First-principles data

1T-palladium diselenide (P-3m1, No. 164), +1% uniaxial strain along [0001] by rev-vdW-DF2 -> volume 20.6 Å³ per atom [measured: unstrained PdSe2 (Pbca): volume = 21.20 Å³/atom (diffraction)]